DFT results

formula & symmetry & case & functional & remark & result & experiment \\
\hline
orthorhombic TiMo₂TaSi₄ & Pmm2 & -1.5% uniaxial strain along [010] & HSE06 & - & calculated band gap 0.0 eV & - \\
orthorhombic nickel monoboride (NiB) & Pnma & - & r2SCAN & - & density of states within about 0.2 eV of the Fermi level 0.374 states/eV per atom & - \\
L12 niobium trialuminide & - & - & PBEsol & - & volume 16 Å³/atom & - \\
hexagonal Sc₂PBi & P6₃/mmc & at 1.5 GPa & HSE06 & - & density of states within about 0.2 eV of the Fermi level 0.280 states/eV per atom & - \\
tetragonal HfTiZnIn & P4mm & - & PET-OMAD-S (machine-learned potential) & - & lowest optical phonon at the zone centre (negative if imaginary) 95.67 cm⁻¹ & - \\
rhombohedral InZn₃GaSe₆ & R3m & - & rVV10 & - & shear modulus (Hill average) 17.50 GPa; Young's modulus (Hill average) 46.91 GPa; elastic constant C11 82.51 GPa; elastic constant C12 39.89 GPa; elastic constant C13 28.99 GPa; elastic constant C33 79.98 GPa & - \\
monoclinic ordered In₀.₄Ga₀.₄Al₀.₂As₀.₄P₀.₆ & Cm & - & PBEsol & - & hole mass (harmonic mean over directions) 0.154 m_e; shear modulus (Hill average) 38.88 GPa; Young's modulus (Hill average) 98.73 GPa; highest zone-centre vibration of the computed cell 419.0 cm⁻¹; energy of mixing from In2Ga2AlP5 and In2Ga2AlAs5 in the Imm2 structure 3.023 meV/atom; Poisson's ratio (Hill average) 0.270 & - \\
monoclinic SnGe₅S₂Te₄ & Cm & -1% uniaxial strain along [100] & HSE06 & - & volume 26 Å³/atom & - \\
HfNiPtPd & Pmmm & on the lattice of HfRhPtPd & r2SCAN & - & magnetic moment 0.0 μB/atom & - \\
orthorhombic La₂PtSn₃ & Imm2 & - & HSE06 & - & density of states within about 0.2 eV of the Fermi level 0.430 states/eV per atom & - \\
cubic Sc₂CdSe₄ & Fd3̄m & - & r2SCAN & - & density 4.800 g/cm³; mean distance to the nearest neighbour 2.656 Å; lattice constant a 11.28 Å; mean distance from the Cd site to its 4 nearest neighbours 2.633 Å & a = 11.208 Å (experimental value from ICSD) \\
cubic CaAlF₆ & Fm3̄m & +1.5% uniaxial strain along [111], other dimensions held & r2SCAN & without LO-TO splitting & highest zone-center phonon 587 cm-1 & - \\
tetragonal YSc₂InN & P4/mmm & - & WC & - & density of states within about 0.2 eV of the Fermi level 0.459 states/eV per atom & - \\
D019 Ni₃Sn & - & +1.2% uniaxial strain along [1-100] & MACE-MPA-0 (machine-learned potential) & - & volume 13 Å³/atom & unstrained Ni3Sn (P63/mmc): volume 12.89 Å³/atom (diffraction) \\
cubic HfTaNbCu & F4̄3m & - & HSE06 & - & bulk modulus 157 GPa & - \\
rhombohedral KNa₂LaI₆ & R3 & +1% biaxial strain in the (0001) plane & TASK & - & calculated smallest direct gap 4.023 eV & - \\